Calculated properties

MgZnSSe in R3m
functional: PBEsol
m_e*: 0.17 m_0

ScAl5B2N8 in P3m1
functional: TM
cell volume per atom: 9.8 Å^3/atom

tetragonal BaSr₂MgSb₂O in I4mm, #107
functional: PBEsol
formation energy: -1.36 eV atom⁻¹

cubic ZrNbMn₄ in F4̄3m, #216, magnetic configuration: parallel
functional: GAM
calculated band-gap energy: 0.00 eV

orthorhombic Cd₃MnS₃Se in Amm2, #38, (001) biaxial strain, ε_∥ = +2%, ε_⊥ = 0
functional: MS1
calculated band-gap energy: 1.05 eV

monoclinic Hg₃HfSe₂Br₆ in P2₁/c, #14, shear strain of +3.38% between the [100] and [010] directions
functional: HSE06
average distance from each atom to its closest neighbor: 2.572 Å
d_min(Se–first shell): 2.526 Å
longest center-to-vertex distance in the Se coordination polyhedron: 2.554 Å

Y4CdAuZn2 in Pmm2, +2.25% biaxial strain in the (100) plane
functional: vdW-DF-cx
average DOS within approximately ±0.2 eV of the Fermi level: 0.906 states/eV per atom

triclinic C₆H₂B₂Cl₂S₄ in P1̄, #2, under an applied pressure of 2 GPa
functional: r2SCAN+D3(BJ)
remark: doubtful: two programs disagree under rVV10
m_e*: 1.24 m_0

SnZn7Se4Te4 in Pm
functional: r2SCAN+rVV10
cell volume per atom: 22.2 Å^3/atom

W2ReSSe5 in Cm
functional: r2SCAN+D3(BJ)
average distance from the W site to its 6 nearest neighbors: 2.512 Å

rhombohedral HfTiC in R3m, #160
functional: r2SCAN
average DOS within approximately ±0.4 eV of the Fermi level: 0.435 states/eV per atom

RuNi2Al3 in P-3m1
functional: PBEsol
formation energy: -0.66 eV atom⁻¹

tetragonal HgPbSe in P4/nmm, #129
functional: PBEsol
remark: doubtful
c: 9.002 Å

tetragonal TiNb₄C₄ in I4/m, #87, -1% axial strain in the [110] direction
functional: r2SCAN
c: 4.493 Å
crystal density: 7.072 g/cm^3
average distance from each atom to its closest neighbor: 2.090 Å
d_min(C–first shell): 2.075 Å
longest center-to-vertex distance in the C coordination polyhedron: 2.317 Å
mean lateral strain ε_lat: 0.198 %

Ba3HfZr2P6 in C2/m
functional: PBEsol
average DOS within approximately ±0.4 eV of the Fermi level: 0.233 states/eV per atom
G_H: 44.77 GPa
E_Hill: 112.5 GPa
Poisson's ratio ν_H in the Hill approximation: 0.257
polycrystalline longitudinal elastic wave velocity v_l: 4.946 km/s
speed of sound (shear waves, polycrystal): 2.830 km/s

hexagonal Hf₃RhNi₂Al₃ in P6̄2m, #189
functional: MACE-MPA-0 (machine-learned potential)
C44: 87.19 GPa
Poisson's ratio ν_H in the Hill approximation: 0.378
polycrystalline longitudinal elastic wave velocity v_l: 4.659 km/s
speed of sound (shear waves, polycrystal): 2.061 km/s
θ_D^el: 273.7 K

rhombohedral Ba₃LaAg₄ in R3̄m, #166
functional: PET-OMAD-S (machine-learned potential)
wavenumber of the lowest-lying optical phonon at the Brillouin zone centre (negative if imaginary): 37.89 cm⁻¹

CS2 in C2/c
functional: rVV10
cell volume per atom: 25.4 Å^3/atom

orthorhombic Sr₄Co₅Pd₃Sn₂Ge₆ in Fmm2, #42
functional: MACE-MPA-0 (machine-learned potential)
remark: without LO-TO splitting
highest optical phonon frequency at Γ: 226 cm⁻¹

X2 phase yttrium orthosilicate, (001) biaxial strain, ε_∥ = +2%, ε_⊥ = 0
functional: PBEsol
calculated band-gap energy: 4.68 eV
measured: unstrained Y2SiO5 (C2/c): optical gap 6.69 eV (8 K)

monoclinic In₃Sc₂N₅ in C2/m, #12, uniaxial [001] strain of +3%, laterally clamped
functional: LDA
calculated band-gap energy: 1.05 eV

cubic strontium oxide in Pm3̄m, #221, under an applied pressure of 20 GPa
functional: rSCAN
hole effective mass m_h* harmonically averaged over directions: 0.792 m_0

tetragonal Al₂TeS in P4/mmm, #123
functional: HSE06
calculated band-gap energy: 0.00 eV

CsMnCoCl6 in P312
functional: PBEsol
max. atomic spin moment m_s: 4.349 Bohr magnetons

orthorhombic ErSeI in Pmmn, #59, (001) biaxial strain, ε_∥ = +1%, ε_⊥ = 0
functional: r2SCAN+D3(BJ)
remark: not the ground state
calculated band-gap energy: 0.27 eV

hexagonal Ti₆CuTe₂ in P6̄2m, #189
functional: PBEsol
formation energy: -0.41 eV atom⁻¹

monoclinic Hf₃CN₂ in C2/m, #12
functional: r2SCAN
average DOS within approximately ±0.4 eV of the Fermi level: 0.250 states/eV per atom
relative energy vs. the C2/m ordering with 50% heteroatomic pairs: 8.787 meV per atom

hexagonal Zr₃NbMg₂C₂ in P6̄m2, #187
functional: r2SCAN
crystal density: 4.989 g/cm^3
average distance from each atom to its closest neighbor: 2.504 Å
unit-cell parameter a: 3.288 Å
c: 31.22 Å

InSb4Te7 in P-3m1, -0.8% biaxial strain in the (0001) plane
functional: r2SCAN+D3(BJ)
average DOS within approximately ±0.4 eV of the Fermi level: 0.226 states/eV per atom
total energy per atom referenced to zero strain: 0.813 meV per atom
mean in-plane stress σ_∥ (positive = tensile): -0.577 GPa

monoclinic Li₂MnSnS₄ in Pc, #7
functional: r2SCAN
net spin moment: 0.62 Bohr magnetons per atom

monoclinic Hf₂CoNiSi₄ in Pm, #6
functional: r2SCAN
crystal density: 8.867 g/cm^3
average distance from each atom to its closest neighbor: 2.432 Å
unit-cell parameter a: 5.142 Å
b lattice parameter: 3.821 Å
c: 6.137 Å
conventional unit-cell parameter β: 114.3 °

trigonal Nb₂Ti₃V₄ in P3̄m1, #164, -1% biaxial strain parallel to (0001)
functional: HSE06
average DOS within approximately ±0.2 eV of the Fermi level: 0.744 states/eV per atom
total energy per atom referenced to zero strain: 2.814 meV per atom
mean in-plane stress σ_∥ (positive = tensile): -2.672 GPa